DFT results

[WC] cubic intermetallic CsAu in Pm-3m: harmonic average of the effective mass of holes over crystal directions = 0.111 m_e
[PBE] zinc-blende CSi, ε_biax = +4.5% in the (110) plane, all other strains zero: harmonic average of the effective mass of holes over crystal directions = 0.488 m_e [experiment: unstrained CSi (3C, F-43m): hole mass = 0.45 m_e]
[PBE] rock-salt CaSe in Fm-3m, -3% biaxial strain in the (001) plane, other dimensions held: harmonic average of the effective mass of holes over crystal directions = 0.372 m_e
[PBE] zinc-blende InP in F-43m: harmonic average of the effective mass of holes over crystal directions = 0.129 m_e [experiment: hole mass = 0.42 m_e (density-of-states)]
[r2SCAN+D4] rhombohedral N2SiZn in R3m, (0001) biaxial strain, ε = -0.75%: harmonic average of the effective mass of holes over crystal directions = 0.705 m_e, strain energy = 1.759 meV atom⁻¹, mean biaxial stress (tension positive) = -3.407 GPa
[LDA] B2AlAs3 in I-4m2: harmonic average of the effective mass of holes over crystal directions = 0.239 m_e
[PBEsol] ilmenite CdTiO3 in R-3 (remark: doubtful): harmonic average of the effective mass of holes over crystal directions = 1.430 m_e
[r2SCAN+D4] zinc-blende CdTe, (110) biaxial strain, ε = -1.5%: harmonic average of the effective mass of holes over crystal directions = 0.227 m_e, strain energy = 3.548 meV atom⁻¹, mean biaxial stress (tension positive) = -0.983 GPa [experiment: unstrained CdTe (zincblende, F-43m): hole mass = 0.66 m_e]
[PBEsol] antifluorite Na2O, -1% [001] uniaxial strain (remark: doubtful): harmonic average of the effective mass of holes over crystal directions = 1.302 m_e
[r2SCAN] zinc-blende OZn, +2.4% [110] uniaxial strain: harmonic average of the effective mass of holes over crystal directions = 0.485 m_e, strain energy = 2.339 meV atom⁻¹, σ (uniaxial, tension positive) = 2.521 GPa [experiment: unstrained OZn (P63mc): hole mass = 0.59 m_e (overall value)]
[PBEsol] Al2AsSb in P-4m2, -0.75% biaxial strain in the (001) plane: harmonic average of the effective mass of holes over crystal directions = 0.187 m_e, Hill-averaged shear modulus G_H = 33.63 GPa, aggregate Young's modulus Y (VRH) = 85.82 GPa, C11 = 116.3 GPa, C12 = 26.97 GPa
[PBEsol] antifluorite Li2Se, +0.8% [001] uniaxial strain: harmonic average of the effective mass of holes over crystal directions = 0.560 m_e, Hill-averaged shear modulus G_H = 26.71 GPa, aggregate Young's modulus Y (VRH) = 63.72 GPa, strain energy = 0.202 meV atom⁻¹, σ (uniaxial, tension positive) = 0.486 GPa
[PBEsol] orthorhombic indium gallium aluminum arsenide InGaAlAs3 in Imm2: harmonic average of the effective mass of holes over crystal directions = 0.086 m_e, Hill-averaged shear modulus G_H = 35.12 GPa, aggregate Young's modulus Y (VRH) = 89.33 GPa, Voigt-Reuss-Hill Poisson ratio ν_VRH = 0.272, Vickers hardness predicted by an empirical model = 5.304 GPa
[rev-vdW-DF2] Cu2O in Pn-3m, -1% biaxial strain in the (001) plane: harmonic average of the effective mass of holes over crystal directions = 0.412 m_e, strain energy = 0.401 meV atom⁻¹, mean biaxial stress (tension positive) = -0.472 GPa [experiment: unstrained Cu2O (cuprite, Pn-3m): hole mass = 0.58 m_e]
[PBEsol] Ba3CdF8 in Pm-3m (remark: doubtful): harmonic average of the effective mass of holes over crystal directions = 3.300 m_e
[PBE+D3] hexagonal Li3P in P63/mmc, +1% biaxial strain in the (11-20) plane: harmonic average of the effective mass of holes over crystal directions = 0.634 m_e, strain energy = 0.965 meV atom⁻¹, mean biaxial stress (tension positive) = 1.067 GPa
[PBEsol] rock-salt CsF in Fm-3m, (001) biaxial strain, ε = -2%: harmonic average of the effective mass of holes over crystal directions = 1.642 m_e, strain energy = 4.798 meV atom⁻¹, mean biaxial stress (tension positive) = -1.324 GPa
[SCAN] tetragonal potassium palladium bromide K2PdBr4 in P4/mmm, uniaxial [001] strain of +3%, laterally clamped (remark: doubtful): harmonic average of the effective mass of holes over crystal directions = 3.640 m_e
[PBEsol] rutile F2Mg, uniaxial [001] strain of +2%, laterally clamped: harmonic average of the effective mass of holes over crystal directions = 3.008 m_e, strain energy = 1.957 meV atom⁻¹, σ (uniaxial, tension positive) = 3.721 GPa
[vdW-DF] wurtzite SZn, uniaxial [0001] strain of -3%, laterally clamped: harmonic average of the effective mass of holes over crystal directions = 0.429 m_e, strain energy = 6.545 meV atom⁻¹, σ (uniaxial, tension positive) = -3.453 GPa [experiment: unstrained SZn (P63mc): hole mass = 1.4 m_e (along c, top)]
[mBJ+SOC] tetragonal ordered Ge0.5Si0.5C in P-4m2, uniaxial [001] strain of +1%, laterally clamped: harmonic average of the effective mass of holes over crystal directions = 0.438 m_e
[r2SCAN+rVV10] rhombohedral BInPSb in R3m, (0001) biaxial strain, ε = +1.5%: harmonic average of the effective mass of holes over crystal directions = 0.147 m_e, strain energy = 5.003 meV atom⁻¹, mean biaxial stress (tension positive) = 2.464 GPa
[RPBE] tetragonal strontium zinc nitride Sr2ZnN2 in I4/mmm, (001) biaxial strain, ε = +0.75% (remark: doubtful): harmonic average of the effective mass of holes over crystal directions = 0.833 m_e
[LDA] KBiS2 in R-3m (remark: doubtful): harmonic average of the effective mass of holes over crystal directions = 1.690 m_e
[PBE] 3C-GaP: harmonic average of the effective mass of holes over crystal directions = 0.213 m_e [experiment: hole mass = 0.67 m_e (300 K)]
[PBEsol] LiF in Fm-3m, at 6 GPa (remark: doubtful): harmonic average of the effective mass of holes over crystal directions = 2.250 m_e
[PBEsol] tetragonal ordered Mg0.5Zn0.5O in P-4m2, (100) biaxial strain, ε = -1%: harmonic average of the effective mass of holes over crystal directions = 0.824 m_e, Hill-averaged shear modulus G_H = 40.81 GPa, aggregate Young's modulus Y (VRH) = 111.5 GPa, strain energy = 1.939 meV atom⁻¹, mean biaxial stress (tension positive) = -2.171 GPa
[PBE] zinc-blende BP in F-43m, (110) biaxial strain, ε = +0.75%: harmonic average of the effective mass of holes over crystal directions = 0.282 m_e, strain energy = 1.427 meV atom⁻¹, mean biaxial stress (tension positive) = 3.127 GPa
[LAK] hexagonal La2O3 in P-3m1, -1.2% [0001] uniaxial strain (remark: doubtful): harmonic average of the effective mass of holes over crystal directions = 2.021 m_e
[optB88-vdW] wurtzite AlN in P63mc: harmonic average of the effective mass of holes over crystal directions = 0.696 m_e
[PBEsol] rock-salt CaTe in Fm-3m, at 0.5 GPa: harmonic average of the effective mass of holes over crystal directions = 0.300 m_e, Hill-averaged shear modulus G_H = 26.31 GPa, aggregate Young's modulus Y (VRH) = 65.49 GPa, C11 = 99.88 GPa, C12 = 14.19 GPa
[PBE] trigonal barium magnesium phosphide BaMg2P2 in P-3m1: harmonic average of the effective mass of holes over crystal directions = 0.351 m_e